{"compound": "GdAg₃", "space_group": "I4/mmm", "method": "r2SCAN meta-GGA", "magnetization M [μB per atom]": 0.00}
{"compound": "elpasolite Cs₂NaCeCl₆", "method": "r2SCAN meta-GGA", "formation energy [eV/atom]": -2.46, "measured": "formation enthalpy -2389 kJ/mol, or -2.476 eV/atom (ideal cryolite (elpasolite), cubic, single crystal, 298 K, solution calorimetry with thermochemical cycle)"}
{"compound": "ThUP₂", "space_group": "R3̄m", "method": "DFT (PBE)", "formation energy [eV/atom]": -1.28}
{"compound": "BaHgGeS₄", "space_group": "Ama2", "method": "r2SCAN+rVV10", "formation energy [eV/atom]": -1.04}